First-principles data

## d-type KCuF3
DFT (PBE) results
volume: 14.2 Å³/atom
lab value: KCuF3 (I4/mcm): volume 13.49 Å³/atom (diffraction)

## LiNbN2 [R-3m]
an optimally tuned hybrid (PBE-based, with a spin-orbit correction) results
calculated excess of the least direct gap over the band gap, by the optimally tuned hybrid: 0.44 eV

## FeTa3S6 [P6322]
DFT (PBE) results
formation energy: -1.01 eV/atom

## BiI3-type AsI3
r2SCAN+D4 results
lattice energy: 83.9 kJ/mol
lattice energy without the dispersion term: 44.4 kJ/mol

## Cr2SiO4 [No. 15]
r2SCAN+U results
formation energy: -2.18 eV/atom

## PbSn(BO3)2 [R-3]
HSE06 hybrid DFT results
calculated band gap: 4.91 eV

## Na2Ag4Se2S [P-6m2]
r2SCAN meta-GGA results
density: 5.54 g/cm³
cohesive energy: 2.92 eV/atom

## NiCoMn2Se4 [No. 82]
r2SCAN meta-GGA results
largest atomic moment: 4.18 μB
magnetisation: 0.32 T
size of the spin polarisation at Fermi level: 100 %
lead of parallel spins over the best other order: -54.2 meV per magnetic atom